First-principles data

- Bi2Ge3O9 (P63/m): r2SCAN+D3(BJ) mean atomic volume 14.7 A^3/atom; vs observed: volume = 14.86 Å³/atom (diffraction)
- MgHgZn2TeSe3 (Cm, #8), -1.5% biaxial strain in the (001) plane: GGA-PBEsol mean atomic volume 25.9 A^3/atom
- C10H14N4NiO10 (P-1, #2), at 2 GPa: rVV10 magnetic moment 0.05 μB/atom
- FePt (R-3m, #166): r²SCAN formation enthalpy -0.19 eV atom⁻¹; vs observed: FePt (P4/mmm): formation enthalpy = -46 kJ/mol (high-temperature direct synthesis calorimetry)
- Mg12Zn2In3Ga (P-6, #174), +2% biaxial strain in the (10-10) plane: HSE mean atomic volume 21.9 A^3/atom
- Ti6RhPd (Pm-3): r²SCAN ρ_calc 6.513 g/cm^3, average distance from each atom to its closest neighbor 2.576 Å, cell length a 5.021 Å, mean distance between the titanium site and the 14 closest atoms 2.918 Å
- Na3AuS2 (R32, #155), on the lattice of Ag3AuS2: SG4 electron band mass 0.56 mₑ
- V4Pd3Pt (Fmm2, #42), on the lattice of Ti4Pd3Pt: SOGGA calculated bandgap 0.00 eV
- Mo3Rh4Ir (Cmm2): vdW-DF-cx (remark: doubtful: it includes the strain energy of another functional's geometry) formation enthalpy -0.14 eV atom⁻¹
- C2N4O4Se3 (C2/c, #15): PBE0 calculated bandgap 2.74 eV
- Sr4AuCd3 (Pmm2, #25): GGA-PBEsol (remark: doubtful: it relaxed to a cell whose proportions differ from the given one's by over 8%) θ_D from the mean sound velocity 140.1 K
- Co2AgCu (Cm, #8): GGA-PBEsol formation enthalpy 0.21 eV atom⁻¹